Li2CdSiO4 (Pnma): theory against experiment

Volume
- measured: 11.11 Å³/atom (diffraction)
- calculated, r2SCAN: 11.02 Å³/atom